DFT results

r2SCAN run on Cu3In2AlO6, film with its surfaces parallel to the (100) planes, about 14 Å thick (on the ordered crystal's own axes) finished: E_vac − E_VBM = 5.90 eV
revTPSS run on Mg3CdI8, freestanding sheet finished: E_vac − E_VBM = 6.54 eV
PBE run on SiGe (Ama2), (010) surface, 11.1 Å film, hydrogen-capped finished: E_vac − E_VBM = 4.76 eV
r2SCAN+D4 run on BiSbSe3 (R3m), sheet, 1 layer (remark: doubtful) finished: E_vac − E_VBM = 5.82 eV
PW91 run on (11-20)-oriented CaCd2As2 surface (P-3m1, trigonal), 4.5 Å film finished: E_vac − E_VBM = 4.75 eV
PBEsol run on (001)-oriented cubic RuTe2 surface, 12.8 Å film finished: E_vac − E_VBM = 4.87 eV
LDA run on (11-20)-oriented NaBiS2 surface (R-3m, rhombohedral), 4.0 Å film finished: E_vac − E_VBM = 4.93 eV
PBE run on (100)-oriented t-HfO2 surface, 7.1 Å film finished: E_vac − E_VBM = 5.74 eV
HSE06 run on (11-20)-oriented GaVC2 surface (P63mc, hexagonal), 6.6 Å film finished: E_vac − E_VBM = 4.95 eV
rev-vdW-DF2 run on (11-20)-oriented CdZn4Se5 surface (R3m, rhombohedral), 4.1 Å film finished: E_vac − E_VBM = 5.97 eV
PBE run on HfZrS4, sheet finished: E_vac − E_VBM = 6.34 eV
PBE+D3(BJ) run on BiSbSTe2 (R3m, rhombohedral), freestanding sheet, 2 layers (remark: doubtful) finished: E_vac − E_VBM = 4.87 eV
PBE run on (10-10)-oriented wurtzite InN surface, 9.2 Å film finished: E_vac − E_VBM = 5.08 eV
PBEsol+D3(BJ) run on In2GaAl2As5 (R3m), (11-20) surface, 6.2 Å film finished: E_vac − E_VBM = 5.08 eV
HSE06@PBE run on KNaSe (F-43m), (110) surface, 7.7 Å film finished: E_vac − E_VBM = 4.60 eV
PBE run on GeSiO4 (Cc), (010) surface, 8.9 Å film finished: E_vac − E_VBM = 8.36 eV
PBE run on (010)-oriented Ga3As2Sb surface (Imm2, orthorhombic), 6.3 Å film finished: E_vac − E_VBM = 4.60 eV
r2SCAN run on MoSeTe (P-3m1, trigonal), freestanding sheet, 2 layers finished: E_vac − E_VBM = 5.67 eV
PBE+D3(BJ) run on AlBN2, (11-20) film, about 9 Å thick ({110} on the underlying cubic axes), with P for the outermost N finished: E_vac − E_VBM = 5.30 eV
PBE run on zinc-blende ZnSe (F-43m), (110) surface, 6.0 Å film finished: E_vac − E_VBM = 5.63 eV [observed: ionisation energy 6.82 eV ((110) face, photothreshold)]
PBE+D3 run on (100)-oriented MgCd4SSe4 surface (Imm2, orthorhombic), 4.3 Å film finished: E_vac − E_VBM = 5.69 eV
LDA run on InGaSe2 (P-3m1, trigonal), freestanding sheet, 1 layer (remark: doubtful) finished: E_vac − E_VBM = 6.27 eV
PBE run on (110)-oriented zinc-blende AlSb surface, 8.7 Å film finished: E_vac − E_VBM = 4.86 eV [observed: ionisation energy 5.22 eV ((110) face)]
PBE+D3 run on GeSi2N4 (P21/m), (010) surface, 4.4 Å film finished: E_vac − E_VBM = 5.82 eV